Calculated properties

Compound  Space group  observed  Theory  Result
Zr-V-Co compound Zr2VCo3  R-3m  -  DFT-PBEsol  elastic stiffness constant C33 331.5 GPa; elastic stiffness constant C44 55.50 GPa; ν_VRH 0.309; vL (polycrystal) 6.097 km/s; transverse acoustic velocity vT in polycrystalline form 3.205 km/s; Debye temperature ΘD from the average sound velocity 445.0 K
Ba-Sr-Pt-Ga compound BaSrPt2Ga2  P-3m1  -  DFT-PBEsol  elastic stiffness constant C33 64.74 GPa; elastic stiffness constant C44 16.09 GPa; ν_VRH 0.392; vL (polycrystal) 3.170 km/s; transverse acoustic velocity vT in polycrystalline form 1.338 km/s; Debye temperature ΘD from the average sound velocity 155.3 K
CsCaSbCl6  P312  -  DFT-PBEsol  elastic stiffness constant C33 12.45 GPa; elastic stiffness constant C44 5.62 GPa; ν_VRH 0.348; vL (polycrystal) 2.679 km/s; transverse acoustic velocity vT in polycrystalline form 1.292 km/s; Debye temperature ΘD from the average sound velocity 131.2 K
Ba-Rh-Ir-Sn compound BaRhIrSn2  P4/nmm  -  DFT-PBEsol  elastic stiffness constant C33 133.5 GPa; elastic stiffness constant C44 32.39 GPa; ν_VRH 0.391; vL (polycrystal) 3.712 km/s; transverse acoustic velocity vT in polycrystalline form 1.570 km/s; Debye temperature ΘD from the average sound velocity 186.5 K
Ti4MoC4 (titanium molybdenum carbide)  I4/m  -  DFT-PBEsol  elastic stiffness constant C33 452.4 GPa; elastic stiffness constant C44 124.5 GPa; ν_VRH 0.229; vL (polycrystal) 8.855 km/s; transverse acoustic velocity vT in polycrystalline form 5.252 km/s; Debye temperature ΘD from the average sound velocity 780.9 K
Ta3Si2 (tantalum silicide)  P4/mbm  -  DFT (r2SCAN)  elastic stiffness constant C33 328.4 GPa; elastic stiffness constant C44 147.1 GPa; ν_VRH 0.264; vL (polycrystal) 5.554 km/s; transverse acoustic velocity vT in polycrystalline form 3.146 km/s; Debye temperature ΘD from the average sound velocity 416.4 K
La2CoAuC  P4/mmm  -  DFT (r2SCAN)  elastic stiffness constant C33 278.4 GPa; elastic stiffness constant C44 22.49 GPa; ν_VRH 0.323; vL (polycrystal) 4.227 km/s; transverse acoustic velocity vT in polycrystalline form 2.162 km/s; Debye temperature ΘD from the average sound velocity 261.6 K
KYTe4 (potassium yttrium telluride)  P4/nbm  -  DFT (r2SCAN)  elastic stiffness constant C33 35.27 GPa; elastic stiffness constant C44 11.91 GPa; ν_VRH 0.240; vL (polycrystal) 3.201 km/s; transverse acoustic velocity vT in polycrystalline form 1.871 km/s; Debye temperature ΘD from the average sound velocity 189.8 K
ordered W0.8Mo0.2C  P-6m2  -  optB88-vdW  elastic stiffness constant C33 917.5 GPa; elastic stiffness constant C44 282.4 GPa; ν_VRH 0.213
BeAg2SnS4  I-42m  -  DFT-PBEsol  elastic stiffness constant C33 104.9 GPa; elastic stiffness constant C44 28.79 GPa; ν_VRH 0.356; vL (polycrystal) 4.579 km/s; transverse acoustic velocity vT in polycrystalline form 2.166 km/s; Debye temperature ΘD from the average sound velocity 265.1 K
Zr-Cu-Sn compound ZrCuSn  P-6m2  -  DFT-PBEsol  elastic stiffness constant C33 167.3 GPa; elastic stiffness constant C44 76.89 GPa; ν_VRH 0.267; vL (polycrystal) 5.048 km/s; transverse acoustic velocity vT in polycrystalline form 2.846 km/s; Debye temperature ΘD from the average sound velocity 357.4 K
Ti3Cu3S8  R-3m  -  DFT (r2SCAN)  elastic stiffness constant C33 157.2 GPa; elastic stiffness constant C44 15.59 GPa; ν_VRH 0.370; vL (polycrystal) 5.764 km/s; transverse acoustic velocity vT in polycrystalline form 2.617 km/s; Debye temperature ΘD from the average sound velocity 337.3 K
Li2IrSi3 (lithium iridium silicide)  P6_3/mmc  Debye temperature 486 K (polycrystal, calorimetric, T^3 term of normal-state heat capacity below 7 K)  DFT-PBEsol  elastic stiffness constant C33 306.1 GPa; elastic stiffness constant C44 67.91 GPa; ν_VRH 0.251; vL (polycrystal) 6.164 km/s; transverse acoustic velocity vT in polycrystalline form 3.554 km/s; Debye temperature ΘD from the average sound velocity 487.0 K
Mg4Bi2N (magnesium bismuth nitride)  I4/mmm  -  DFT-PBEsol  elastic stiffness constant C33 101.3 GPa; elastic stiffness constant C44 6.73 GPa; ν_VRH 0.367; vL (polycrystal) 3.657 km/s; transverse acoustic velocity vT in polycrystalline form 1.676 km/s; Debye temperature ΘD from the average sound velocity 206.6 K
Sc-Au-Al compound Sc3AuAl2  P4/mmm  -  DFT-PBEsol  elastic stiffness constant C33 113.8 GPa; elastic stiffness constant C44 72.04 GPa; ν_VRH 0.304; vL (polycrystal) 5.070 km/s; transverse acoustic velocity vT in polycrystalline form 2.689 km/s; Debye temperature ΘD from the average sound velocity 336.1 K
ZrTiV2N4 (zirconium titanium vanadium nitride)  R-3m  -  DFT-PBEsol  elastic stiffness constant C33 493.7 GPa; elastic stiffness constant C44 208.3 GPa; ν_VRH 0.267